Within vdW-DF-cx, a sheet of Cu2SnCl6 [R-3] (1 layer) is found to have a calculated smallest direct gap of 0.608 eV.
Within r2SCAN, the (1 1 0) SrCaGe surface [F-43m, no. 216] (slab thickness = 7.8 Å) (remark: doubtful: the gap is so narrow that the bands may be crossed or inverted) is found to have a calculated smallest direct gap of 0.252 eV.
the (1 0 0) InGa₄P₄Sb surface [Imm2, no. 44] (slab thickness = 4.0 Å) was studied in HSE06, where its calculated smallest direct gap equals 2.273 eV.
Within HISS, the (1 1 0) NaLiZnSe₂ surface [C2/m, no. 12] (slab thickness = 15.2 Å) is found to have a calculated smallest direct gap of 3.166 eV.
A sheet of FeC6Sn2N6 [P-3] (2 layers) was studied in HSE12s+SOC, where its calculated smallest direct gap equals 5.067 eV.
the (0 1 0) InAl₃P₄ surface [Cm, no. 8] (slab thickness = 3.9 Å) was studied in HSE06, where its calculated smallest direct gap equals 3.097 eV.
the (1 0 0) La₅PSb₄ surface [I4/mmm, no. 139] (slab thickness = 9.0 Å) was studied in r²SCAN+D4 (remark: doubtful: the gap is so narrow that the bands may be crossed or inverted), where its calculated smallest direct gap equals 0.527 eV.
tetragonal Ba₂YTaO₆ was studied in HSE06, where its calculated smallest direct gap equals 5.121 eV. In the lab, Ba2YTaO6 (Fm-3m) shows a band gap of 4.6 eV (powder, diffuse reflectance).
The (10-10) surface of TlNO2 [P3121] (11.1 Å film) was studied in HSE06, where its calculated smallest direct gap equals 3.255 eV.
the (11-20) CaAuAs surface [P6₃mc, no. 186] (slab thickness = 11.0 Å) was studied in HISS, where its calculated smallest direct gap equals 1.287 eV.
Within PBEsol, ULa₂O₆ [P-3m1, no. 164] is found to have a calculated smallest direct gap of 2.088 eV.
MgCd₂STe₂ [Cm, no. 8] was studied in HSE06, where its calculated smallest direct gap equals 1.865 eV.
MgS₂ [Pa-3, no. 205] was studied in HSE06, where its calculated smallest direct gap equals 3.902 eV.
the (1 1 0) YTaIr₂Sb₂ surface [Pmn2₁, no. 31] (slab thickness = 12.0 Å) was studied in LDA (remark: doubtful: the gap is so narrow that the bands may be crossed or inverted), where its calculated smallest direct gap equals 0.118 eV.
the (1 0 0) RbLiWO₄ surface [I-4, no. 82] (slab thickness = 11.5 Å) was studied in SG4, where its calculated smallest direct gap equals 4.725 eV.
The (110) surface of SrWO4 [Cmc21] (7.5 Å film) was studied in BEEF-vdW, where its calculated smallest direct gap equals 3.420 eV.
the (11-20) BeZnS₂ surface [Cm, no. 8] (slab thickness = 3.6 Å) was studied in HSE06, where its calculated smallest direct gap equals 4.893 eV.
Within WC, the (010) surface of Al5P2As2Sb [Cm] (4.0 Å film) is found to have a calculated smallest direct gap of 2.085 eV.
Within PBEsol, Cd₃Zn₂S₅ [Imm2, no. 44] is found to have a calculated smallest direct gap of 1.280 eV.
Within PBEsol, SrSeO₃ [P2₁/m, no. 11] is found to have a calculated smallest direct gap of 3.626 eV.
Within rVV10, a free-standing 2D crystal of ScBr₃ [R-3, no. 148] (thickness of 2 layers) is found to have a calculated smallest direct gap of 2.942 eV. Experimentally, bulk ScBr3 (R-3) has an optical gap of 3.5 eV (p to d band edge, approximate, optical absorption).
the (1 1 0) Bi₃InSe₆ surface [Cmc2₁, no. 36] (slab thickness = 8.9 Å) was studied in HSE06, where its calculated smallest direct gap equals 2.202 eV.
Within HSE06+D3, a free-standing 2D crystal of Pt₃PdS₈ [R-3m, no. 166] (thickness of 2 layers) is found to have a calculated smallest direct gap of 1.823 eV.
Within r2SCAN, the (11-20) FrPbCO₃F surface [P-6m2, no. 187] (slab thickness = 5.4 Å) is found to have a calculated smallest direct gap of 4.104 eV.